{"formula": "Nb₄ZnC₂P", "sg": "P-6m2", "xc": "MS0", "cell volume per atom [A^3/atom]": 14.0}
{"formula": "CaMgPd₂Zn", "sg": "I-4m2", "xc": "r²SCAN", "cell volume per atom [A^3/atom]": 19.5}
{"formula": "Mg₂ZnO₃", "sg": "Immm", "case": "under an applied pressure of 2 GPa", "xc": "PET-OMat-S (machine-learned potential)", "cell volume per atom [A^3/atom]": 9.7}
{"formula": "antiperovskite La₃InC", "xc": "r²SCAN", "cell volume per atom [A^3/atom]": 29.0}
{"formula": "L12 TaRh₃", "sg": "Pm-3m", "case": "under uniaxial strain of -1.2% in the [001] direction", "xc": "r²SCAN", "cell volume per atom [A^3/atom]": 14.4, "lab value": "unstrained TaRh3 (Pm-3m): volume 14.38 Å³/atom (diffraction)"}
{"formula": "Ga₅Al₂SbAs₆", "sg": "R3m", "case": "under uniaxial strain of +1% in the [11-20] direction", "xc": "MACE-MPA-0 (machine-learned potential)", "cell volume per atom [A^3/atom]": 24.4}
{"formula": "Zr₂Ni₂Sn", "sg": "Cmmm", "case": "biaxially strained by -0.75% in the (010) plane", "xc": "HSE06", "cell volume per atom [A^3/atom]": 17.2, "lab value": "unstrained Zr2Ni2Sn (P4/mbm): volume 17.05 Å³/atom (diffraction)"}
{"formula": "ZnHg₄Se₂Te₃", "sg": "I-4m2", "xc": "Stillinger-Weber (force field)", "cell volume per atom [A^3/atom]": 30.3}
{"formula": "YAg₄Zn₂", "sg": "I4/mmm", "xc": "GAM", "cell volume per atom [A^3/atom]": 19.9}
{"formula": "In₃TiRh₄", "sg": "P4/mmm", "xc": "BEEF-vdW", "cell volume per atom [A^3/atom]": 16.7}
{"formula": "AlZr₃", "sg": "P6₃/mmc", "xc": "PBEsol", "cell volume per atom [A^3/atom]": 20.4, "lab value": "AlZr3 (Pm-3m): volume 21.18 Å³/atom (diffraction)"}
{"formula": "IrAsTe", "sg": "Pmn2₁", "xc": "LDA", "cell volume per atom [A^3/atom]": 20.1}